Compound; Symmetry; System; Theory; Remark; Result; measured
Sn3Ag11NiSb; Pm, No. 6; -; r²SCAN; -; "minimum first-shell coordination distance d_min of Sb 2.648 Å; largest Sb–ligand distance in the first coordination shell 3.240 Å"; -
SnHfO4; Cmmm, No. 65; -; SevenNet-0 (machine-learned potential); -; energy relative to the P-4m2 phase -100.0 meV/atom; -
GaIn2Te2Se; Immm, No. 71; at 2 gigapascals; LDA; -; mean atomic volume 24.9 A^3/atom; -
Al3InP2As2; Pmm2, No. 25; -; MACE-MPA-0 (machine-learned potential); -; mean atomic volume 23.3 A^3/atom; -
Ca2Ge; P6_3/mmc, No. 194; at 2 gigapascals; GGA-PBEsol; -; mean atomic volume 24.6 A^3/atom; Ca2Ge (P63mc) at ambient pressure: volume 31.39 Å³/atom (diffraction)
Bi2TlIn; P3m1, No. 156; -; SevenNet-l3i5 (machine-learned potential); without LO-TO splitting; top zone-centre optical mode 122 1/cm; -
LaCeTe6; -; 2D sheet, biaxial strain ε∥ = -0.5%; PET-OMat-S (machine-learned potential); -; "E_strained − E_unstrained 0.703 meV/atom; average in-plane stress σ2D (+ tensile, − compressive) -0.936 N/m"; -
SnGeTe2; P4/mmm, No. 123; -; GGA-PBEsol; -; "cell parameter a 4.309 Å; unit-cell parameter c 6.098 Å; calculated density 6.548 g cm⁻³; average nearest-neighbor distance 3.047 Å"; -
Al2Ni2CoTi; Amm2, No. 38; -; r²SCAN; -; DOS near EF (about ±0.2 eV) 0.627 states/eV per atom; -
Rb2Ca2AsSb; P4mm; -; r²SCAN; -; calculated minimum direct energy gap 2.066 eV; -
SnPdSb2; R3m, No. 160; lattice fixed to that of NiSnSb2; GGA-PBEsol; -; "DOS near EF (about ±0.2 eV) 0.478 states/eV per atom; mean Fermi velocity ⟨vF⟩ 7.205 10⁵ m/s"; -
LaNbInC; P63mc; -; GGA-PBE; -; "calculated density 7.407 g cm⁻³; average nearest-neighbor distance 2.530 Å; cell parameter a 3.345 Å; unit-cell parameter c 16.59 Å; average nearest-neighbor distance at the 3-coordinate La site 2.637 Å"; -